Formula, Space group, Case, Functional, Remark, Average volume per atom [A^3/atom], experiment
AlB4N5, No. 119, -1.5% biaxial strain in the (001) plane, PET-OMAD-S (machine-learned potential), -, 7, -
ordered Zr0.5Hf0.5Ru, No. 225, -, TM, -, 17, -
NiAs-type CoS, No. 194, -, mBEEF, -, 12, volume = 12.66 Å³/atom (diffraction)
Ga4AlNAs4, No. 160, -, hybrid DFT (HSE06), -, 20, -
GePbSi2C3Sn, Cm, -, PET-MAD-S 1.6 (machine-learned potential), -, 16, -
ZnAl3, P-6m2, -, HISS, -, 16, -
Mg2CdZn3O6, No. 156, +0.8% biaxial strain in the (10-10) plane, DFT (PBEsol), -, 10, -
Na2LiSb, No. 216, -, DFT (r2SCAN), -, 23, -
Rb2KInI2Br2, P2/m, -, PET-OMat-S (machine-learned potential), -, 45, -
RbK4CuSb2, No. 166, -, DFT (r2SCAN), -, 36, -
MgTi4SnC2, No. 187, -, mBEEF, -, 15, -
GeSe2, No. 166, -, r2SCAN+D3(BJ), doubtful: it relaxed to a cell whose proportions differ from the given one's by over 8%, 23, -
Ga5N2PAs2, Cm, -, DFT-LDA, -, 17, -
Cs3CuF6, No. 2, at 4 GPa, DFT (r2SCAN), -, 19, -
YTaAs, No. 139, +0.75% biaxial strain in the (001) plane, DFT (PBEsol), -, 20, -
Cd2HgSe2Te, No. 8, -, vdW-DF-C09, -, 30, -
Ca4Ir2InGaN2, No. 139, -, DFT (r2SCAN), -, 19, -
BaZr2As2, No. 139, -, OFR2, -, 26, -
SrLi2, No. 191, -, DFT (r2SCAN), -, 34, -
CaAg3Ga2, No. 65, -2% biaxial strain in the (001) plane, DFT (PBEsol), -, 18, -
BAsO4, No. 216, -, DFT (PBEsol), -, 16, BAsO4 (P3121): volume = 10.25 Å³/atom (diffraction)
SnPbGe4S2Te4, No. 8, -, DFT (PBEsol), -, 26, -
Ba2Nb2O7, No. 12, at 16 GPa, BEEF-vdW, -, 14, -
LaYNb2O8, No. 82, -, DFT (r2SCAN), -, 13, -